Within DFT (PBEsol), RuCoGeSi [P2₁] is found to have a net moment of 0.21 μB per atom.
Within DFT (LDA), an atomically thin sheet of CoBr₂ (cobalt(II) bromide) is found to have a net moment of 1.00 μB per atom.
PtFeNi₆ [Fm3̄m] was studied in DFT (PBE), where its net moment equals 0.87 μB per atom.
CoFe [Cmmm] was studied in DFT (PBE), where its net moment equals 2.20 μB per atom. Experimentally, CoFe (CsCl type (B2), Pm-3m) has a saturation moment per atom of 2.35 μB (atomically ordered).
Within DFT (LDA), Mn₂ZnAl [P4/mmm] is found to have a net moment of 1.32 μB per atom.
CdI2-type ferrous chloride was studied in DFT (r2SCAN), where its net moment equals 1.33 μB per atom. Experimentally, FeCl2 (R-3m) has a saturation moment per atom of 1.467 μB (single crystal, in a saturating field, 4.2 K, saturation magnetisation above the metamagnetic transition).
Within DFT (LDA), an atomically thin sheet of FePS₃ (iron phosphorus trisulfide) [C2/m] (N = 2 layers) is found to have a net moment of 0.72 μB per atom.
Within DFT (PBE), Mn4Ru2SiGe [P-4m2] (remark: doubtful) is found to have a net moment of 0.50 μB per atom.
Within DFT (PBE), FeNi₂C [Cc] is found to have a net moment of 0.59 μB per atom.
Within DFT (PBEsol), the (1 1 1) face of L12 Fe₃Ge (film 4.1 angstroms in thickness) is found to have a net moment of 1.70 μB per atom.
Within DFT (PBE), FeCo₂NiB₂ [Cm] is found to have a net moment of 0.64 μB per atom.
Ti3VO8 [C2/m] was studied in HSE06+D3(BJ)-ATM, where its net moment equals 0.08 μB per atom.
A sheet of CoNiBr4 [C2/m] (2 layers) was studied in DFT (PBEsol), where its net moment equals 0.83 μB per atom.
An atomically thin sheet of NiPS₃ (nickel phosphorus trisulfide) [C2/m] (N = 2 layers) was studied in DFT (LDA) (remark: not the ground state), where its net moment equals 0.00 μB per atom.
Within RPBE, the (11-20) surface of CoCu [P-6m2] (4.9 Å film) is found to have a net moment of 0.87 μB per atom.
A sheet of H2NiO2 [P-3m1] (1 layer) was studied in DFT (r2SCAN), where its net moment equals 0.40 μB per atom.
Fe2CoPd [P4/mmm] was studied in DFT (PBE), where its net moment equals 1.93 μB per atom.
Within DFT (PBEsol), PtNi₃ [P4/mmm] is found to have a net moment of 0.53 μB per atom. When Ni0.75Pt0.25 (alloy) is measured, the saturation moment per atom is 0.44 μB.
The (0 0 1) face of Cu2Sb-type manganese aluminum germanide (film 17.5 angstroms in thickness) was studied in DFT (PBEsol), where its net moment equals 0.67 μB per atom.
The (0 0 1) face of bcc iron [Im3̄m] (film 11.3 angstroms in thickness) was studied in RPBE, where its net moment equals 2.60 μB per atom.
The (1 1 1) face of L12 MnPt₃ [Pm3̄m] (film 4.4 angstroms in thickness) was studied in DFT (PBE), where its net moment equals 1.12 μB per atom.
Within DFT (PBEsol), the (1 1 0) face of CsCl-type NiMn (film 8.1 angstroms in thickness) is found to have a net moment of 2.16 μB per atom.
Within DFT (r2SCAN), the (1 1 0) face of CoNiSi₂ [Pmm2] (film 4.3 angstroms in thickness) is found to have a net moment of 0.25 μB per atom.
The (112̄0) face of PdNi [R3̄m] (film 4.0 angstroms in thickness) was studied in DFT (PBE), where its net moment equals 0.59 μB per atom.
The (101) surface of Co2B [I4/mcm] (6.4 Å film) was studied in optB88-vdW, where its net moment equals 0.67 μB per atom.
Within r²SCAN+rVV10, the (1 1 0) face of fcc cobalt (film 7.5 angstroms in thickness) is found to have a net moment of 1.87 μB per atom.
Within DFT (PBEsol), the (112̄0) face of RhCo [P6̄m2] (film 7.8 angstroms in thickness) is found to have a net moment of 1.26 μB per atom.
Within DFT (PBE), the (1 0 0) face of Cu₂CoO₃ [Pmmn] (film 7.6 angstroms in thickness) (remark: not the ground state) is found to have a net moment of 0.44 μB per atom.
D03 triiron aluminide was studied in DFT (LDA), where its net moment equals 1.43 μB per atom. In the lab, Fe3Al (Fm-3m) shows a saturation moment per atom of 1.3 μB.
The (1 1 0) face of Mn₂Fe₂Co [C2/m] (film 11.1 angstroms in thickness) was studied in WC, where its net moment equals 1.81 μB per atom.
Within DFT (r2SCAN), TiAlO₃ [R3c] is found to have a net moment of 0.20 μB per atom.
A (001) film of TiAu2 (about 13 Å thick, with Ag for the outermost Au) was studied in LDA (VWN) (remark: doubtful), where its net moment equals 0.00 μB per atom.